Calculated properties

| formula | space group | system | functional | volume [Å³/atom] | observed |
|---|---|---|---|---|---|
| Ba$_2$InO$_4$ | I4/mmm | - | SCAN+rVV10 | 17 | - |
| BaLaO$_6$SrTa | Cm | +1.5% uniaxial strain parallel to [001] | hybrid DFT (HSE06) | 16 | - |
| Ba$_4$Cl$_{10}$Sn | I4/m | - | DFT (r2SCAN) | 32 | - |
| Cu$_3$Ti | Fm$\bar{3}$m | - | TM | 12 | - |
| Ag$_2$BaSe$_4$Tl | I$\bar{4}$2m | - | r2SCAN+SOC | 28 | - |
| Ni$_2$RuSc$_4$Zn | R$\bar{3}$m | - | DFT (r2SCAN) | 16 | - |
| P4SO7 | P-1 | - | r2SCAN+D3(BJ) | 15 | - |
| chalcopyrite MgSiP2 | I-42d | - | PBEsol+D3(BJ) | 20 | volume = 20.65 Å³/atom (diffraction) |
| InLi$_2$Ni | F$\bar{4}$3m | - | DFT (PBEsol) | 14 | - |
| TiTa2SnC4 | R3m | - | DFT (r2SCAN) | 11 | - |
| BaAs2Cl8 | C2/m | - | rev-vdW-DF2 | 28 | - |
| Mg$_2$N$_4$TaZr | Cmmm | - | PET-OMat-S (machine-learned potential) | 11 | - |